DFT results

Q: What does PBEsol give for Tl<sub>2</sub>SBr<sub>3</sub>Cl<sub>3</sub> (Fmm2)?
A: The volume is 26.6 Å³/atom.

Task: estimate the LDA result for W<sub>3</sub>NbS<sub>2</sub>Se<sub>6</sub> (P3m1).
Answer: volume 19.2 Å³/atom

Task: estimate the r2SCAN+rVV10 result for 2H-TaTe<sub>2</sub>.
Answer: volume 27.1 Å³/atom
When TaTe2 (C2/m) is measured, the volume is 26.32 Å³/atom (diffraction).

Task: estimate the optB86b-vdW result for Hf2Ga (I4/mmm).
Answer: volume 19.6 Å³/atom
Measurements on Hf2Ga (I4/mcm) find a volume of 19.74 Å³/atom (diffraction).

Q: What does PET-MAD-S 1.6 (machine-learned potential) give for white tin (Sn)?
A: The volume is 27.6 Å³/atom.
Measurements on it find a volume of 27.06 Å³/atom (298 K, diffraction).

Task: estimate the optB88-vdW result for GaCa<sub>3</sub>O (Pm-3m).
Answer: volume 21.7 Å³/atom

Task: estimate the r2SCAN result for Zn<sub>4</sub>STe<sub>3</sub> (R3m).
Answer: volume 26.3 Å³/atom

Task: estimate the LAK result for VSiGe (P3<sub>2</sub>12).
Answer: volume 13.7 Å³/atom

Task: estimate the TPSS result for NaRbO (R-3m) (remark: doubtful: it relaxed to a cell whose proportions differ from the given one's by over 8%).
Answer: volume 24.5 Å³/atom

Q: What does revTPSS give for PbPt<sub>2</sub>Ti<sub>2</sub>Si (R3m)?
A: The volume is 18.5 Å³/atom.

Q: What does PBEsol give for SnMgTe<sub>2</sub> (P3m1)?
A: The volume is 33.1 Å³/atom.

Q: What does HSEsol give for Ni<sub>9</sub>Mo<sub>2</sub>Ti (Fmmm)?
A: The volume is 11.1 Å³/atom.

Task: estimate the r2SCAN-L result for TiMo3Si2C6 (P3m1) (-1.5% uniaxial strain along [0001]).
Answer: volume 12.0 Å³/atom

Q: What does r2SCAN+SOC give for Zn<sub>2</sub>LaMg<sub>2</sub> (I4/mmm) ((110) in-plane biaxial strain of -2%)?
A: The volume is 22.4 Å³/atom.

Task: estimate the MS0 result for CuPO<sub>2</sub> (I-42d).
Answer: volume 11.5 Å³/atom

Task: estimate the r2SCAN result for CsPSSe<sub>2</sub> (Immm) (ε_[100] = +0.8%, uniaxial).
Answer: volume 34.3 Å³/atom

Task: estimate the PBEsol result for Pd<sub>2</sub>LaMg<sub>2</sub> (I4/mmm).
Answer: volume 21.0 Å³/atom

Q: What does PET-OMat-S (machine-learned potential) give for CaNi2As2 (P-3m1)?
A: The volume is 18.3 Å³/atom.

Task: estimate the r2SCAN result for Ga<sub>2</sub>NbHf<sub>3</sub>N<sub>2</sub> (P3m1).
Answer: volume 15.1 Å³/atom

Task: estimate the r2SCAN result for AlCdAsSe (R3m) ((0001) in-plane biaxial strain of -1%).
Answer: volume 25.1 Å³/atom

Task: estimate the HSE06 result for FeReB<sub>2</sub> (Amm2) (remark: doubtful).
Answer: volume 9.3 Å³/atom

Q: What does LDA give for CuPdBa<sub>2</sub>P<sub>2</sub> (Amm2)?
A: The volume is 22.6 Å³/atom.

Task: estimate the r2SCAN result for NiMg<sub>2</sub>N<sub>2</sub> (C2/m).
Answer: volume 12.0 Å³/atom

Q: What does SevenNet-l3i5 (machine-learned potential) give for SnTi<sub>6</sub>Sb<sub>2</sub> (P-62m) (remark: doubtful: it relaxed to a cell whose proportions differ from the given one's by over 8%)?
A: The volume is 18.8 Å³/atom.

Q: What does rVV10 give for PdPt (C2/m)?
A: The volume is 16.0 Å³/atom.

Task: estimate the HSE06+D3(BJ) result for TiZrHfO<sub>6</sub> (P3m1).
Answer: volume 12.8 Å³/atom

Q: What does HSE03+SOC give for ZrZnAl2 (Cmmm)?
A: The volume is 16.9 Å³/atom.

Task: estimate the HSE06 result for Ag2In2Se3S (Pm).
Answer: volume 27.8 Å³/atom

Task: estimate the PBEsol result for AlGaCdSTe<sub>2</sub>Se (P1).
Answer: volume 27.7 Å³/atom

Q: What does HISS give for Ni<sub>5</sub>Hf (Cmmm) ((100) in-plane biaxial strain of -1.5%)?
A: The volume is 11.6 Å³/atom.

Task: estimate the r2SCAN result for SnTi2O (Cmmm).
Answer: volume 15.7 Å³/atom

Q: What does HSE06 give for Sn<sub>4</sub>In<sub>4</sub>AgCu (Amm2)?
A: The volume is 24.2 Å³/atom.